r2SCAN gives In2Ga2N3Sb (Amm2) an electronic density of states near the Fermi level (within about 0.2 eV) of 0.185 states/eV per atom.
PBEsol predicts that RuMo (P3m1) has an electronic density of states near the Fermi level (within about 0.2 eV) of 0.902 states/eV per atom.
PBE gives hexagonal platinous sulfide (No. 194) a V/N of 17 Å3/atom. Experimentally, PtS (P42/mmc) has a volume of 18.36 Å³/atom (diffraction).
PBE gives trigonal TiWC (No. 156) a V/N of 13 Å3/atom.